orthorhombic PTaO4 (Cmcm, #63), constrained to the PVO4 lattice | r2SCAN+D3(BJ)-ATM | density of states within about 0.4 eV of the Fermi energy: 0.447 states/eV per atom
LaLuAl2O6 (P4/mmm) | r2SCAN | volume per atom: 10.3 A^3/atom
tetragonal YScInN3 (I4mm, #107), biaxially strained by -1% in the (100) plane | PBEsol | hole effective mass (harmonic mean over directions): 0.389 m_e | E_strain: 3.067 meV per atom | average of the two in-plane principal stresses (tension taken as positive): -3.888 GPa
ZrTi4N5 (C2/m), -3% uniaxial strain along [010] | PET-OMat-S (machine-learned potential) | volume per atom: 10.0 A^3/atom
monoclinic MoReS4 (Cm, #8), biaxially strained by +1% in the (100) plane | optB88-vdW | calculated energy band gap: 0.00 eV
monoclinic HfVNb2N4 (P2/m, #10), biaxially strained by +0.8% in the (100) plane | r2SCAN | volume per atom: 10.7 A^3/atom
trigonal ScGaAlN3 (P3m1, #156) | PBEsol | elastic modulus C13: 93.93 GPa | elastic modulus C33: 504.9 GPa | elastic modulus C44: 118.4 GPa | Poisson's ratio (Voigt–Reuss–Hill average): 0.244 | polycrystalline longitudinal elastic wave velocity vl: 8.947 km s⁻¹ | transverse elastic wave velocity in the polycrystal: 5.204 km s⁻¹
BaCaTi2O6 (P4/mmm), -2% uniaxial strain along [001] | rigid-ion Morse (force field) | E_strain: 2.712 meV per atom | longitudinal stress in uniaxial tension (+) or compression (−): -3.691 GPa
Pr2MnTiO6 (Fm-3m) | PET-OMat-S (machine-learned potential) (remark: not the ground state) | volume per atom: 12.6 A^3/atom
ZnSiP2 (P4/mmm) | LDA | density of states within about 0.2 eV of the Fermi energy: 0.396 states/eV per atom
TaPbSe2S2, sheet | PET-OMat-S (machine-learned potential) | heat of formation: -0.55 eV/atom
CsCl-type RuZr | r2SCAN | volume per atom: 17.3 A^3/atom; vs experimental value: volume = 17.21 Å³/atom (diffraction)
orthorhombic Ba2In2O5 (barium indate) (Ima2, #46), uniaxially strained by +1.5% along [001], zero transverse strain | PBE | calculated energy band gap: 0.94 eV; vs experimental value: Ba2In2O5 (Ima2): optical gap = 2.94 eV (at an unstated temperature, by diffuse reflectance spectroscopy, on a polycrystal)
PtAu (P-6m2) | PBEsol (remark: without LO-TO splitting) | highest phonon wavenumber at q = 0 (without LO–TO splitting): 166 cm^-1
orthorhombic MgInAlO4 (Imma, #74), biaxially strained by -1.5% in the (001) plane | r2SCAN | volume per atom: 11.0 A^3/atom
ZrSSe, two-dimensional (2D) nanosheet | PET-MAD-S 1.6+D3(BJ) (machine-learned potential) | average in-plane Young's modulus of the sheet: 70.92 N/m
orthorhombic ordered Mg0.5Zn0.5O (Pmn21, #31), biaxially strained by +1% in the (001) plane | PET-OMAD-S (machine-learned potential) | volume per atom: 12.0 A^3/atom
monoclinic Pd3Cd3P2 (Pm, #6) | PBE | heat of formation: -0.23 eV/atom
trigonal ordered Ge0.5Sn0.5PbC (P3m1, #156) | rSCAN | density of states within about 0.2 eV of the Fermi energy: 0.195 states/eV per atom
tetragonal Cd2ZnSe3 (I-4m2, #119), biaxially strained by -2% in the (001) plane | Stillinger-Weber (force field) | E_strain: 6.760 meV per atom | average of the two in-plane principal stresses (tension taken as positive): -2.124 GPa
orthorhombic Ga3PSb2 (Imm2, #44), biaxially strained by -3.6% in the (010) plane, cell otherwise fixed | PBEsol (remark: without LO-TO splitting) | highest phonon wavenumber at q = 0 (without LO–TO splitting): 377 cm^-1
monoclinic Mg3Be3Zn2S8 (C2/m, #12), pressurized to 2 GPa | PBE | maximum first-shell Mg–neighbour separation r_max: 2.928 Å | ΔV/V: -4.406 %
orthorhombic CoCdB2 (Amm2, #38) | LDA | volume per atom: 10.5 A^3/atom
Ge3Si (P3m1), +1.2% uniaxial strain along [1-100] | GFN1-xTB (tight binding) | E_strain: 1.108 meV per atom | longitudinal stress in uniaxial tension (+) or compression (−): 1.225 GPa
tetragonal ordered PbSe0.2Te0.8 (I4/mmm, #139) | HSE06 | calculated energy band gap: 0.78 eV
cubic ScNiP (F-43m, #216) | WC | Poisson's ratio (Voigt–Reuss–Hill average): 0.272 | polycrystalline longitudinal elastic wave velocity vl: 6.971 km s⁻¹ | transverse elastic wave velocity in the polycrystal: 3.901 km s⁻¹ | elastic Debye temperature θD: 526.5 K
tetragonal CuAgCl2 (P-4m2, #115) | GW (G0W0 from PBE) | calculated lowest direct bandgap: 1.306 eV
tetragonal CaHfCd2Sn4 (P4/mmm, #123) | PBEsol (remark: doubtful) | density of states within about 0.2 eV of the Fermi energy: 0.467 states/eV per atom
trigonal Sc2InN3 (P-3m1, #164), uniaxially strained by +2% along [0001], zero transverse strain | LDA | electron effective mass m*: 0.50 m_e
orthorhombic Ta2O5 (tantala) (Cmmm, #65), starting from the P2/m structure | PBEsol | heat of formation: -2.90 eV/atom; vs experimental value: Ta2O5 (phase not stated): formation enthalpy = -489 kcal/mol, or -3.029 eV/atom (298 K)
monoclinic GaAl2AsSb2 (Pm, #6), under +1.5% shear between [010] and [100] | GW (G0W0 from PBEsol) | calculated energy band gap: 0.98 eV
trigonal LaYO3 (lanthanum yttrium oxide) (P3m1, #156) | PBEsol | shear modulus (VRH average): 40.04 GPa | Hill-averaged Young's modulus: 109.2 GPa | elastic modulus C11: 225.0 GPa | elastic modulus C12: 144.8 GPa | elastic modulus C13: 89.99 GPa